First-principles data

crystal & space group & theory & volume [Å³ per atom] & lab value \\
\hline
Os$_{2}$MnO$_{6}$ & C2/m & r²SCAN+U & 11.0 & - \\
9R hexagonal perovskite CoCsF$_{3}$ & - & r²SCAN+U & 16.7 & volume = 16.69 Å³/atom (diffraction) \\